formula & space group & case & expt. & functional & remark & result \\
\hline
Ba₂CaO₆Te & I4/m & - & - & MS2 & - & calculated E_g 3.5 eV \\
A-type neodymia & - & +1.5% (0001) biaxial strain & - & PBEsol & - & magnetic moment per atom 1.2 μ_B/atom \\
C₂NbSi & P3m1 & +0.75% uniaxial deformation along [1-100] & - & PBEsol & - & density of states within about 0.2 eV of the Fermi energy 0.234 states/eV per atom; strain energy 0.580 meV atom⁻¹; uniaxial stress (+ tensile, − compressive) 2.159 GPa \\
NbO₆SnSr₂ & C2/m & - & - & SevenNet-l3i5 (machine-learned potential) & - & V/N 14 A^3/atom \\
C₅HfWZr₃ & R3m & -3% uniaxial deformation along [11-20] & - & PBEsol & - & lattice constant a 3.228 Å; c 40.10 Å; ρ_calc 9.761 g cm⁻³; average distance from each atom to its closest neighbor 2.252 Å; minimum distance from Hf to its nearest neighbors 2.258 Å; maximum first-shell Hf–neighbour separation r_max 2.315 Å \\
AlB3P4 & P-43m & +4.5% uniaxial strain along [111] & - & GFN1-xTB (tight binding) & doubtful: the gap is so narrow that the bands may be inverted & electron band mass 0.07 m_e \\
ZrMoN2 & P-3m1 & +1% biaxial strain in the (0001) plane & - & SevenNet-0 (machine-learned potential) & - & strain energy 2.978 meV atom⁻¹; mean in-plane stress σ_∥ (positive = tensile) 4.255 GPa \\
Al₈C₃N₄ & R-3m & - & volume = 10.93 Å³/atom (diffraction) & PBE & - & V/N 11 A^3/atom \\
Al₂GaInO₆ & R3 & pressurized to 2 GPa & - & PBE & - & volumetric strain -1.003 % \\
MoSTe & R3m & -1.6% (0001) biaxial strain & - & r2SCAN+D3(BJ) & without LO-TO splitting & highest optical phonon frequency at Γ 424 cm⁻¹ \\
MgGeN2 & P3m1 & - & - & r2SCAN & doubtful & direction-averaged hole mass m_h (harmonic mean) 0.633 m_e \\
ZrTi2N3 & P-3m1 & - & - & optB88-vdW & - & V/N 11 A^3/atom \\
Mn4O3S3 & R32 & +3% biaxial strain in the (0001) plane & - & PBE & - & magnetic moment per atom 0.0 μ_B/atom \\
CuNi4GaSe8 & F-43m & +1.5% biaxial strain in the (110) plane & - & PBEsol & doubtful & ε_⊥ (normal to the (110) plane) -1.553 % \\
Au₂GaSb & Pmn2₁ & - & - & PBE & - & density of states within about 0.2 eV of the Fermi energy 0.383 states/eV per atom \\
AlB₂InP₄ & Amm2 & +1% uniaxial deformation along [001] & - & PBEsol & - & lowest zone-center optical phonon frequency (negative if imaginary) 56.74 cm⁻¹ \\
scandium mononitride & P6₃mc & in the InN lattice & - & PET-MAD-S 1.6 (machine-learned potential) & - & Voigt–Reuss–Hill shear modulus 48.16 GPa; polycrystalline Young's modulus (Hill) 124.2 GPa; C11 173.9 GPa; C12 77.15 GPa; C13 68.53 GPa; C33 124.4 GPa \\
Mg2HgZnS4 & Cm & - & - & PET-OMat-S (machine-learned potential) & - & E_f -0.9 eV/atom \\
MgO₂Zn & P3m1 & +1.5% (0001) biaxial strain & MgO2Zn (alloy, P63mc): band gap = 4.5 eV (film) & HSE06@PBE & - & calculated E_g (direct) 3.053 eV \\
CN₃Ta₂Ti₂ & Cm & - & - & PBEsol & - & mean bond length between the Ti site and its 4 nearest neighbours 2.067 Å \\
As₂STe₂ & R3m & - & - & PBE+D3(BJ) & - & V/N 24 A^3/atom \\
AgIn₂Sn₂ & I4/mmm & +2% uniaxial deformation along [110] & - & LDA & - & calculated E_g 0.0 eV \\
As₂S₂Te & I4₁md & in the Sb₂S₂Te lattice & - & HSE06@PBE & - & calculated E_g (direct) 2.119 eV \\
inverse trirutile Cr₂O₆Te & - & - & ordered moment = 2.45 μB (for Cr, at 4.2 K, by neutron diffraction) & LDA+U & not the ground state & highest spin moment of any atom 2.814 μB \\
tausonite (strontium titanium oxide) & - & pressurized to 8 GPa & SrTiO3 (cubic perovskite, Pm-3m) at ambient pressure: highest zone-centre phonon = 546 cm⁻¹ (earlier experimental reports) & PBEsol & without LO-TO splitting & highest optical phonon frequency at Γ 581 cm⁻¹ \\
B2 RuSc & - & - & a = 3.203 Å (diffraction), density = 7.4 g/cm³ (B2) & PBEsol & - & lattice constant a 3.169 Å; ρ_calc 7.620 g cm⁻³; average distance from each atom to its closest neighbor 2.744 Å; minimum distance from Ru to its nearest neighbors 2.744 Å; maximum first-shell Ru–neighbour separation r_max 2.744 Å \\
zinc metatitanate & Pna2₁ & -1.5% (001) biaxial strain & - & rigid-ion Morse (force field) & doubtful & lowest zone-center optical phonon frequency (negative if imaginary) 65.41 cm⁻¹ \\
Co₁₂NbTi₃ & Cmmm & -1.5% (010) biaxial strain & - & LDA & - & density of states within about 0.4 eV of the Fermi energy 1.265 states/eV per atom \\
KLaO₆Ti₂ & I-42m & -1% uniaxial deformation along [001] & - & PBEsol+U & - & V/N 12 A^3/atom \\
BInSb₂ & P3m1 & +1.6% (11-20) biaxial strain & - & PBEsol & - & lattice constant a 4.078 Å; c 7.257 Å; ρ_calc 5.964 g cm⁻³; average distance from each atom to its closest neighbor 2.438 Å; minimum distance from In to its nearest neighbors 2.740 Å; maximum first-shell In–neighbour separation r_max 2.838 Å \\
CuNiRh & I4mm & +2% (001) biaxial strain, out-of-plane dimension fixed & - & LDA & - & magnetic moment per atom 0.3 μ_B/atom \\
NbO₄Ti & I-4m2 & - & - & PBE & - & magnetic moment per atom 0.1 μ_B/atom \\